DFT results

crystal & space group & case & functional & remark & result & measured \\
\hline
HfSiC2 & P3m1 & neutral C vacancy (site 3 of 8), 48-atom cell, from the pure elements & DFT (r2SCAN) & - & defect formation energy 3.46 eV & - \\
Co4 Ni3 Ru1 & Pmm2, #25 & (110) slab, 6.1 Å thick film & hybrid DFT (HSE06) & - & net moment 1.52 μB/atom & - \\
Fe5 Ge1 Ni6 & - & (001) thin film, thickness ≈ 10 Å, indices referred to the ordered cell, Co substituted for the outermost Fe & DFT (r2SCAN) & - & work function 4.60 eV & - \\
rhombohedral double perovskite Ba2BiTaO6 & - & substitutional K on the Bi site (K_{Bi}), substitution level 1/4 & hybrid DFT (HSE06) & doubtful: the run may have ended in a false, metastable or unconverged electronic or spin state & calculated widest gap near the Fermi level 3.198 eV; calculated gap between filled and empty levels 0.000 eV & Ba2BiTaO6 (R-3): band gap = 3.2 eV (film, 40 nm, optical absorption) \\
C2 Cr1 Ti1 & P63/mmc, #194 & substitutional Si on the C site (Si_{C}), substitution level 1/16 & vdW-DF3-opt1 & - & density of states within about 0.4 eV of the Fermi level 0.368 states/eV per atom & - \\
H6Cu3ZnO6Cl2 & P-3m1 & neutral H vacancy, 36-atom cell, from the pure elements & vdW-DF2 & doubtful: it includes the strain energy of another functional's geometry & defect formation energy 1.76 eV & - \\
lacunar spinel V4GaSe8 & F-43m, #216 & substitutional Fe on the vanadium site (Fe_{V}), doped with 25% iron & PBEsol+DMFT & - & largest lasting moment of a d shell in the paramagnet 0.891 μB; largest instantaneous moment of a d shell 1.978 μB & - \\
monoclinic gallium sesquiselenide & - & substitutional Hg on the Ga site (Hg_{Ga}) (site 2 of 2), substitution level 1/20 & OFR2 & doubtful: it includes the strain energy of another functional's geometry & substitution energy 1.64 eV & - \\
AgCu4 & C2/m & (001) surface, 4.1 Å film & r2SCAN+D3(BJ)-ATM & - & surface energy 2.00 J/m2 & - \\
C1 Hf1 In1 Nb1 & P-3m1, #164 & - & BEEF-vdW & - & density of states within about 0.4 eV of the Fermi level 0.351 states/eV per atom & - \\
I6 Rb1 Sc1 Tl2 & R3, #146 & substitutional Mg on the Tl site (Mg_{Tl}) (site 1 of 2), substitution level 1/6 & DFT (r2SCAN) & - & substitution energy 0.22 eV & - \\
MnFe2PtNi2 & Pm & - & PET-OMat-S (machine-learned potential) & - & energy of formation -0.10 eV/atom & - \\
SrMgP2O7 (strontium magnesium diphosphate) & C2, #5 & - & hybrid DFT (HSE06) & - & calculated band gap 6.94 eV & - \\
rhombohedral cadmium metastannate & - & substitutional Ru on the Sn site (Ru_{Sn}), substitution level 1/8 & hybrid DFT (HSE06) & doubtful: it includes the strain energy of another functional's geometry & substitution energy 2.29 eV & - \\
Hf2 Se2 Te4 Zr1 & P3m1, #156 & neutral Te vacancy (V_{Te}) (site 2 of 4), pure-element reservoirs, 36-atom supercell & rVV10 & - & defect formation energy 3.10 eV & - \\
La1 Mg1 Ni2 P2 & P-3m1, #164 & - & hybrid DFT (HSE06) & doubtful: it includes the strain energy of another functional's geometry & energy of formation -0.99 eV/atom & - \\
C40 CrSi2 & P6222 & Bi substituting for Si, 1 in 18 & GAM & - & net spin moment of the cell 0.935 μB; largest spin moment on one atom 0.270 μB & - \\
InGa3P2As2 & Cm & (010) surface, 10.0 Å film & HSE06@PBE & - & calculated band gap 1.53 eV & - \\
As4 S3 Sc8 & C2/m, #12 & substitutional W on the Sc site (W_{Sc}) (next to 2 As and 3 S), substitution level 1/16 & vdW-DF2 & - & density of states within about 0.4 eV of the Fermi level 0.477 states/eV per atom & - \\
Al1 Ba1 Ga2 Zn1 & I-4m2, #119 & neutral Ba vacancy (V_{Ba}), pure-element reservoirs, 25-atom supercell & hybrid DFT (HSE06) & doubtful: it includes the strain energy of another functional's geometry & defect formation energy 3.41 eV & - \\
Pd4 Zr3 & R-3, #148 & substitutional Pt on the Pd site (Pt_{Pd}) (site 2 of 3), substitution level 1/16 & DFT (PBEsol) & - & density of states within about 0.4 eV of the Fermi level 0.784 states/eV per atom & - \\
Y5Si3 & P63/mcm & Li substituting for Si, 1 in 12 & DFT (r2SCAN) & - & density of states within about 0.4 eV of the Fermi level 0.665 states/eV per atom & - \\
Ga3Al2N2P3 & Cm & neutral Ga vacancy (site 2 of 3), 30-atom cell & mTASK & doubtful: the moment doesn't fit the electron count, so bands are partly filled on this k-mesh & net spin moment of the cell 1.593 μB; largest spin moment on one atom 0.405 μB & - \\
Ba2 F6 Mg1 & P-3m1, #164 & (10-10) slab, 19.9 Å thick film & HSE12+SOC & - & calculated smallest direct gap 7.292 eV & - \\
B2AsP & P-4m2 & - & LAK & - & median energy of the optical transitions 6.442 eV; energy of mixing from BP and BAs in the F-43m structure 19.99 meV/atom & - \\
Ag1 Ga2 Pd2 Sc1 & P-3m1, #164 & - & DFT (r2SCAN) & - & volume 16.4 Å³/atom & - \\
Zr3N4 (trizirconium tetranitride) & R-3m, #166 & (11-20) slab, 5.1 Å thick film & PET-OMat-S (machine-learned potential) & - & surface energy 1.97 J/m2 & - \\
BaPtSn3 & I4mm & neutral Pt vacancy, 25-atom cell & rev-vdW-DF2 & - & density of states within about 0.4 eV of the Fermi level 0.372 states/eV per atom & - \\
Ca2Pd3Ga & R-3m & neutral Ga vacancy, 24-atom cell & DFT (PBEsol) & - & density of states within about 0.4 eV of the Fermi level 0.368 states/eV per atom & - \\
Ga1 Mg4 Sn1 & P4/mmm, #123 & - & OFR2 & - & density of states within about 0.2 eV of the Fermi level 0.365 states/eV per atom & - \\
Ba1 Ge2 Ir1 Pt1 & I-4m2, #119 & - & DFT (PBEsol) & - & lattice constant a 4.076 Å; lattice constant c 12.72 Å & - \\
Ni1 Sn1 & P6/mmm, #191 & (10-10) slab, 10.6 Å thick film & DFT (r2SCAN) & - & work function 4.51 eV & - \\